[HSE06@PBE] MgCd5S3Te3 (Pm), neutral S vacancy (next to 2 Cd and 2 Mg), 24-atom cell: computed largest spacing between adjacent energy levels near the Fermi level = 1.622 eV, computed occupied-unoccupied gap = 1.622 eV
[PBE+D3(BJ)] CdI2-type tin diselenide: cell length a = 3.844 angstrom, density = 6.021 g/cm^3, mean NN distance = 2.732 angstrom, average layer spacing d_avg = 5.963 angstrom; vs observed: a = 3.81, c = 6.133 Å (hexagonal layered, powder X-ray diffraction), density = 6.01 g/cm³ (trigonal)
[SevenNet-l3i5 (machine-learned potential)] TaS2, sheet: mean in-plane stiffness (2D Young's modulus) = 76.04 N/m
[SevenNet-0 (machine-learned potential)] (11-20) rhombohedral In2PSb surface (R3m), t_film = 4.4 Å: γ_surf = 0.30 J m-2
[r2SCAN] trigonal Ge5Si3 (P3m1), Al substitutional on Ge (site 2 of 5), sublattice concentration 1/20: ΔE_sub = 0.42 eV
[optB88-vdW] hexagonal NbMo3S8 (P-6m2), neutral vacant S site (site 1 of 4), 36-atom supercell, elemental reference states (remark: doubtful: it includes the strain energy of another functional's geometry): E_f = 3.12 eV
[MS2] monoclinic TaNbP2 (Pc), Te substitutional on P (site 2 of 2), sublattice concentration 1/16: computed largest spacing between adjacent energy levels near the Fermi level = 0.207 eV
[r2SCAN] In3GaO6 (R3) (remark: doubtful: it includes the strain energy of another functional's geometry): formation energy from the elements = -1.90 eV/atom
[WC] theta-Al2Cu (I4/mcm): near-Fermi-level density of states (DOS, window half-width ≈ 0.2 eV) = 0.347 states/eV per atom
[revTPSS] SnBiSbTe4 (R3m) (remark: doubtful: the gap is so narrow that the bands may be inverted): CBM effective mass = 0.11 m₀
[PET-OMat-S+D3(BJ) (machine-learned potential)] monoclinic RbInBr4 (P2_1/c): mean atomic volume = 34.4 Å³/atom
[PBEsol] monoclinic In3GaAl2As2Sb4 (C2) (remark: doubtful: the cell and its end members may not have kept one structure): ΔE_mix vs. F222 In2AlAsSb2 and F222 Ga2AlAsSb2 = 3.186 meV/atom